First-principles data

formula  symmetry  system  theory  calculated band gap [eV]  measured
LiVCl4  P-1  -  r2SCAN+U+rVV10  1.4  -
La0.1Y0.9NbO4  C2/c  random alloy  DFT-HSE06  5.2  -
Ni0.917Ca0.083Nb2O6  Pbcn  random solid solution  DFT-HSE06  4.2  -
Cu0.5Ag1.5O  Pn-3m  random solid solution  DFT-HSE06  1.2  -
NbAs  P-6m2  -  DFT-r2SCAN  0.0  NbAs (I41md): band gap = 0 eV (metallic, no gap)
SrV2O6  Pnma  -  DFT-r2SCAN  3.1  -
Al0.933Ru0.067As  F-43m  random alloy  DFT-HSE06  0.9  -
Sc2Ge1.3Si0.7O7  C2/m  random alloy  DFT-HSE06  6.5  -